Calculated properties

compound, symmetry, system, functional, remark, result, experimental value
Au2 Pd9 Zn1, "P4/mmm, No. 123", "Ag-on-Pd substitution (site 2 of 4), substituted fraction x = 1/36", r²SCAN, -, lattice constant a 3.957 Å; lattice constant c 11.68 Å; mean distance from the doped site to its 12 nearest neighbours 2.819 Å; change in volume per atom 0.300 %, -
Cd2 Mg1 S2 Se1, "Imm2, No. 44", -, HSE06, -, lattice constant a 4.174 Å; lattice constant b 4.185 Å; lattice constant c 17.64 Å, -
Au4 Pd1 Y1, "R3m, No. 160", "Li-on-Au substitution (6-fold site), substituted fraction x = 1/16", r²SCAN, -, lattice constant a 5.397 Å; lattice constant c 13.29 Å; mean distance from the doped site to its 6 nearest neighbours 2.578 Å; change in volume per atom -1.399 %, -
chalcopyrite-type ZnSnSb2, -, "Cr-on-Sn substitution, substituted fraction x = 1/8", r²SCAN, "doubtful: the k-mesh, or the interpolation on it, may be too coarse", lattice constant a 6.326 Å; lattice constant c 12.46 Å, -
Bi1 O1 S2 Sb1, "Cmme, No. 67", "As-on-S substitution (4-fold site), substituted fraction x = 1/12", r2SCAN+D3(BJ), -, lattice constant a 5.491 Å; lattice constant b 5.495 Å; lattice constant c 13.78 Å; mean distance from the doped site to its 4 nearest neighbours 2.794 Å; change in volume per atom 0.575 %, -
Br3 Rh1, "C2/m, No. 12", -, HSE06+D3, -, lattice constant a 6.303 Å; lattice constant b 10.93 Å; lattice constant c 6.521 Å; density 5.313 g/cm³; mean distance to the nearest neighbour 2.473 Å; β of the conventional cell 107.5 °, "a = 6.27, b = 10.85, c = 6.35 Å (cell quoted from ICSD 28245, on the paper's own axes), density 5.56 g/cm³ (monoclinic)"
Te1 Zr1, -, "Cl-on-Te substitution in a sheet, substituted fraction x = 1/18", r²SCAN, -, lattice constant a 3.771 Å; height between the outermost atoms 4.377 Å; mean distance from the doped site to its 5 nearest neighbours 2.773 Å; change in area per atom -0.763 %, -
Ag2Cu2TeO6, -, "(010) film, about 9 Å thick (on the ordered crystal's own axes)", GGA-PBEsol, not the ground state, lattice constant a 5.585 Å; lattice constant b 6.167 Å; mean distance to the nearest neighbour 2.004 Å; height between the outermost atoms 6.947 Å, -
O3 Sn1 Sr1, "R-3c, No. 167", "Si-on-Sn substitution, substituted fraction x = 1/8", r²SCAN, -, lattice constant a 5.667 Å; lattice constant c 13.81 Å; mean distance from the doped site to its 6 nearest neighbours 1.853 Å; change in volume per atom -3.528 %, -
Br1 O1 Sc1, -, "Ti-on-Sc substitution in a sheet, substituted fraction x = 1/8", HSE06, -, lattice constant a 3.550 Å; lattice constant b 3.925 Å; height between the outermost atoms 5.816 Å; mean distance from the doped site to its 4 nearest neighbours 2.080 Å; change in area per atom -0.671 %, -
delafossite CuInO2, R-3m, "Ru substituting for In, 1 in 7", r²SCAN, -, lattice constant a 3.295 Å; lattice constant c 17.27 Å; mean distance from the doped site to its 6 nearest neighbours 2.084 Å; change in volume per atom -1.679 %, -
As1 Bi5 Pd6 Sb2, "P1, No. 1", dopants close together, GGA-PBEsol, -, lattice constant a 8.096 Å; lattice constant b 8.018 Å; lattice constant c 11.74 Å; shortest distance between the two As atoms 3.206 Å, -
C2 N3 Ti5, "Immm, No. 71", -, GGA-PBEsol, -, lattice constant a 2.998 Å; lattice constant b 4.238 Å; lattice constant c 14.99 Å; density 5.323 g/cm³; mean distance to the nearest neighbour 2.107 Å; mean distance from C to its 6 nearest neighbours 2.116 Å, -
Ca1 O6 Sr1 Ti2, "Pmc21, No. 26", "S-on-O substitution (site 4 of 4), substituted fraction x = 1/24", r²SCAN, -, lattice constant a 7.677 Å; lattice constant b 5.601 Å; lattice constant c 5.641 Å; mean distance from the doped site to its 2 nearest neighbours 2.313 Å; change in volume per atom 4.381 %, -
monoclinic Ba2BiTaO6, -, "H-on-O substitution (4-fold site), substituted fraction x = 1/18", HSE06, -, lattice constant a 10.48 Å; lattice constant b 5.976 Å; lattice constant c 6.190 Å; mean distance from the doped site to its nearest neighbour 1.969 Å; change in volume per atom 1.595 %, -
Ba3Sr, P-6m2, "Cs substituting for Ba (next to 12 Ba), 1 in 27", r²SCAN, -, lattice constant a 4.470 Å; lattice constant c 14.82 Å; mean distance from the doped site to its 12 nearest neighbours 4.572 Å; change in volume per atom 1.290 %, -
Ba2 Nb5 O9, "P4/mmm, No. 123", "Cd-on-Nb substitution (5-fold site), substituted fraction x = 1/10", r²SCAN, -, lattice constant a 4.214 Å; lattice constant c 12.23 Å; mean distance from the doped site to its 5 nearest neighbours 2.238 Å; change in volume per atom 1.540 %, -
Al2 B1 P3, "Cm, No. 8", "Cd-on-Al substitution (site 1 of 4), substituted fraction x = 1/24", r²SCAN, -, lattice constant a 19.00 Å; lattice constant b 3.600 Å; lattice constant c 6.437 Å; mean distance from the doped site to its 4 nearest neighbours 2.455 Å; change in volume per atom 0.364 %, -
Cu1 Rh1 Si2 Zr1, "F222, No. 22", -, r²SCAN, -, lattice constant a 5.339 Å; lattice constant b 5.341 Å; lattice constant c 10.33 Å; density 7.074 g/cm³; mean distance to the nearest neighbour 2.451 Å; mean distance from Rh to its 8 nearest neighbours 2.520 Å, -
Mg4 Rb1 Sb3, "R-3m, No. 166", "Bi-on-Mg substitution (4-fold site), substituted fraction x = 1/16", r²SCAN, -, lattice constant a 4.787 Å; lattice constant c 38.85 Å; mean distance from the doped site to its 4 nearest neighbours 3.105 Å; change in volume per atom 1.998 %, -
VCo2Pt, P4/mmm, -, r²SCAN, doubtful, lattice constant a 3.684 Å; lattice constant c 3.658 Å, -
CrB-type ScSi, -, "Be-on-Si substitution, 5% Be-doped", r²SCAN, -, lattice constant a 3.987 Å; lattice constant b 9.884 Å; lattice constant c 3.663 Å; mean distance from the doped site to its 2 nearest neighbours 2.257 Å; change in volume per atom -0.205 %, -
B1 Ni1 Rh2 Sc1, "P4/mmm, No. 123", -, r²SCAN, -, lattice constant a 4.100 Å; lattice constant c 3.856 Å, -
Al2 Ga2 Yb1, "I4/mmm, No. 139", -, r²SCAN, -, lattice constant a 4.165 Å; lattice constant c 10.96 Å; density 6.404 g/cm³; mean distance to the nearest neighbour 2.643 Å; shortest distance between two atoms 2.436 Å, -
RbMgRhCl6, P312, "Br substituting for Cl, 1 in 18", HSE06, -, lattice constant a 6.331 Å; lattice constant c 7.472 Å; mean distance from the doped site to its 2 nearest neighbours 2.573 Å; change in volume per atom 0.925 %, -
Th3P4-type Hf3N4, -, -, r²SCAN, -, lattice constant a 6.684 Å, a = 6.701 Å (Th3P4 type)
Cl3 Ti1, "C2/c, No. 15", -, r2SCAN+D3(BJ), -, lattice constant a 5.948 Å; lattice constant b 10.38 Å; lattice constant c 11.76 Å, "a = 6.064, b = 10.57, c = 11.71 Å (X-ray diffraction, on the paper's own axes)"
MnB, I41/amd, -, GGA-PBEsol, -, lattice constant a 2.918 Å; lattice constant c 15.06 Å; density 6.808 g/cm³; mean distance to the nearest neighbour 1.965 Å; mean distance from Mn to its 7 nearest neighbours 2.148 Å, MnB (Pnma): density 6.2 g/cm³ (288 K)
Bi1 La1 O2 Se1, "P21/m, No. 11", -, HSE06, -, lattice constant a 6.830 Å; lattice constant b 4.094 Å; lattice constant c 7.855 Å; density 7.249 g/cm³; mean distance to the nearest neighbour 2.463 Å; β of the conventional cell 106.8 °, -
Ca2 Sr1 Zn2, "P4/mbm, No. 127", "Mg-on-Zn substitution, substituted fraction x = 1/12", r²SCAN, -, lattice constant a 8.259 Å; lattice constant c 4.541 Å; mean distance from the doped site to its nearest neighbour 2.748 Å; change in volume per atom 1.723 %, -
Co1 Fe6 Ge1, "R-3m, No. 166", -, r²SCAN, -, lattice constant a 4.055 Å; lattice constant c 19.95 Å, -
La4 O12 Ti3, "R-3, No. 148", "P-on-O substitution (4-fold site), substituted fraction x = 1/24", HSE06, -, lattice constant a 5.596 Å; lattice constant c 27.87 Å; mean distance from the doped site to its nearest neighbour 2.608 Å; change in volume per atom 7.574 %, -